DFT results

crystal; symmetry; system; functional; result; expt.
orthorhombic Ag4Au5Pd; Cmmm; -; r2SCAN+rVV10; density of states N(E) averaged over approximately E_F ± 0.2 eV 0.248 states/eV per atom; -
rhombohedral BiNiO3 (bismuth nickelate); R3m; -; MS-B86bl; "density of states N(E) averaged over approximately E_F ± 0.2 eV 0.124 states/eV per atom; spin polarisation near the Fermi level 96.95 %; largest atomic spin magnetic moment 1.006 μB"; BiNiO3 (P-1): ordered moment = 1.76 μB (for Ni, 5 K, neutron powder diffraction)
cubic Zn7Ta; Fm-3m; +3% strain applied along the [111] axis; HSEsol; density of states N(E) averaged over approximately E_F ± 0.2 eV 0.184 states/eV per atom; -
cubic Ni7Rh; Fm-3m; -; DFT-LDA; "density of states N(E) averaged over approximately E_F ± 0.2 eV 1.761 states/eV per atom; spin polarisation near the Fermi level -51.74 %; arithmetic mean of the Voigt and Reuss shear moduli 116.1 GPa; Hill Young's modulus E_H 302.5 GPa; elastic stiffness constant C11 354.1 GPa; elastic stiffness constant C12 207.2 GPa"; -
Hf2Si; I4/mcm; -3% uniaxial strain along [100]; r²SCAN; "density of states N(E) averaged over approximately E_F ± 0.2 eV 0.370 states/eV per atom; strain energy E_s 13.00 meV/atom; axial stress under uniaxial loading (tensile positive) -7.426 GPa"; -
tetragonal TlAg2Se2; I4/mmm; -; AM05; density of states N(E) averaged over approximately E_F ± 0.2 eV 0.693 states/eV per atom; -
Ti5Pt; Cmmm; +3% uniaxial strain along [010], other dimensions held; DFT-LDA; density of states N(E) averaged over approximately E_F ± 0.2 eV 1.272 states/eV per atom; -
hexagonal Ga2ZnMg6; P-62m; -; HSE; density of states N(E) averaged over approximately E_F ± 0.2 eV 0.401 states/eV per atom; -